Calculated properties

Within PBE0@PBE, a 2D sheet of Pd2TeSeS2 (biaxial in-plane strain ε = -1%) (remark: doubtful) is found to have an ionization potential (IP) of 6.27 eV.
Within PET-OMat-S (machine-learned potential), Ga2AlN3 [R3] (under biaxial strain of +2.4% in the (0001) plane) is found to have a V/N of 11.8 Å3/atom.
TiMoN2 [R-3m] was studied in SevenNet-0 (machine-learned potential), where its ΔHf equals -1.07 eV/atom.
Within MACE-MPA-0 (machine-learned potential), cubic CrN (remark: not the ground state) is found to have a bulk modulus K of 145 GPa. Experiment gives it a bulk modulus of 257 GPa (powder, 300 K, synchrotron X-ray diffraction in a large-volume press).
Co2PtNi2 [R3m] (under biaxial strain of +3.6% in the (11-20) plane) was studied in PBEsol, where its lattice constant a equals 2.626 angstrom, its unit cell dimension c equals 31.65 angstrom, its D_calc equals 11.67 g/cm3, its average distance from each atom to its closest neighbor equals 2.489 angstrom, its shortest Ni–X distance (X in the first shell) equals 2.503 angstrom and its longest Ni–X distance (X = first-shell neighbor) equals 2.754 angstrom.
Within PBEsol, B1 YSb is found to have a D_calc of 6.106 g/cm3, an average distance from each atom to its closest neighbor of 3.060 angstrom, a lattice constant a of 6.119 angstrom and a Sb-site bond length averaged over the 6 nearest neighbours of 3.060 angstrom. When YSb (Fm-3m) is measured, the density is 5.97 g/cm³ (cubic) and a = 6.165 Å (single crystal, 293 K, single-crystal X-ray diffraction).
A15 Ta3Si was studied in PBEsol, where its ΔHf equals -0.30 eV/atom. In the lab, Ta3Si (P42/n) shows a formation enthalpy of -36.9 kcal/mol (298 K).
A 2D sheet of WSe2 (using the WS2 cell parameters) was studied in PBE, where its ionization potential (IP) equals 4.94 eV.
Within PBEsol, AlN [P-6m2] is found to have a V/N of 8.9 Å3/atom. In experiments on AlN (P63mc), the volume is 10.43 Å³/atom (diffraction).
Within PET-OMAD-S (machine-learned potential), vacancy-ordered double perovskite Cs2SnCl6 is found to have a V/N of 30.8 Å3/atom. In experiments on it, the volume is 30.77 Å³/atom (diffraction).
NaGaSeTe [P-6m2] (using the InGaSeTe cell parameters) was studied in r2SCAN+D3(BJ), where its near-Fermi-level density of states (DOS, window half-width ≈ 0.2 eV) equals 0.688 states/eV per atom.
Within PBEsol, LuScTaNbO8 [P2] (+4.5% biaxial strain in the (010) plane) is found to have a longest Lu–X distance (X = first-shell neighbor) of 2.283 angstrom and a strain perpendicular to the (010) plane of -3.871 %.